Calculated properties

DFT-HSE06 gives DyLiSe2 (No. 166) an electronic permittivity of 5.98, a refractive index of 2.44, a birefringence of 0.203, a reflectance below the gap of 0.176 and an electronic polarisability of 13.8 Å³ per formula unit.
DFT-HSE06 predicts that TlClO4 (Pnma) has an electronic permittivity of 2.68, a refractive index of 1.64, a birefringence of 0.007, a reflectance below the gap of 0.058 and an electronic polarisability of 8.56 Å³ per formula unit. Experimentally, TlClO4 (Pnma) has a refractive index of 1.6541 (at 589 nm, greatest principal value).
DFT-HSE06 gives Cu6Se8SnW (No. 216) an electronic permittivity of 7.24, a refractive index of 2.69, a birefringence of 0.000, a reflectance below the gap of 0.210 and an electronic polarisability of 58.1 Å³ per formula unit.
DFT-r2SCAN predicts that B6Ba2O13Zn2 (No. 2) has an electronic permittivity of 2.82, an ionic permittivity of 6.16, a refractive index of 1.68, a birefringence of 0.095, a reflectance below the gap of 0.064 and an electronic polarisability of 25.3 Å³ per formula unit.
DFT-HSE06 predicts that GaO6RhSr3 (No. 167) has an electronic permittivity of 4.14, a refractive index of 2.04, a birefringence of 0.184, a reflectance below the gap of 0.116 and an electronic polarisability of 17.8 Å³ per formula unit.
DFT-HSE06 gives CaCoGeO4 (No. 62) an electronic permittivity of 3.19, a refractive index of 1.79, a birefringence of 0.109, a reflectance below the gap of 0.080 and an electronic polarisability of 9.10 Å³ per formula unit.
DFT-HSE06 gives BS3Sm (No. 33) an electronic permittivity of 5.91, a refractive index of 2.43, a birefringence of 0.088, a reflectance below the gap of 0.174 and an electronic polarisability of 14.7 Å³ per formula unit.
r2SCAN+U and HSE06 gives iseite (Mn2Mo3O8) an electronic permittivity of 5.86, an ionic permittivity of 7.41, a refractive index of 2.42, a birefringence of 0.487, a reflectance below the gap of 0.172 and an electronic polarisability of 22.1 Å³ per formula unit. Experiment gives it an electronic permittivity of 6.1 (single crystal, in the basal plane, oscillator fit of polarised infrared reflectivity).
DFT-HSE06 gives Al2MgSe4 (No. 166) an electronic permittivity of 5.20, a refractive index of 2.28, a birefringence of 0.069, a reflectance below the gap of 0.152 and an electronic polarisability of 23.4 Å³ per formula unit.
DFT-r2SCAN gives AsMgPSi (No. 24) an electronic permittivity of 8.19, an ionic permittivity of 2.28, a refractive index of 2.86, a birefringence of 0.069, a reflectance below the gap of 0.233 and an electronic polarisability of 14.9 Å³ per formula unit.
DFT-HSE06 gives RhS6Sc3 (No. 148) an electronic permittivity of 8.87, a refractive index of 2.98, a birefringence of 0.181, a reflectance below the gap of 0.247 and an electronic polarisability of 34.2 Å³ per formula unit.
r2SCAN and r2SCAN+rVV10 gives BiClSe (No. 62) an electronic permittivity of 8.02, an ionic permittivity of 26.0, a refractive index of 2.83, a birefringence of 0.474, a reflectance below the gap of 0.228 and an electronic polarisability of 13.3 Å³ per formula unit.
r2SCAN and r2SCAN+rVV10 gives Hg3S4Zn (No. 215) an electronic permittivity of 8.70, an ionic permittivity of 10.5, a refractive index of 2.95, a birefringence of 0.000, a reflectance below the gap of 0.244 and an electronic polarisability of 32.8 Å³ per formula unit.
DFT-r2SCAN predicts that CaGa2S4 (Cccm) has an electronic permittivity of 5.17, an ionic permittivity of 5.47, a refractive index of 2.27, a birefringence of 0.251, a reflectance below the gap of 0.151 and an electronic polarisability of 21.5 Å³ per formula unit.
DFT-HSE06 predicts that As3CsO12Sn2 (No. 167) has an electronic permittivity of 2.94, a refractive index of 1.71, a birefringence of 0.038, a reflectance below the gap of 0.069 and an electronic polarisability of 26.1 Å³ per formula unit.
r2SCAN and r2SCAN+rVV10 gives BiTaF8 (P21/m) an electronic permittivity of 2.57, an ionic permittivity of 9.86, a refractive index of 1.60, a birefringence of 0.075, a reflectance below the gap of 0.053 and an electronic polarisability of 11.9 Å³ per formula unit.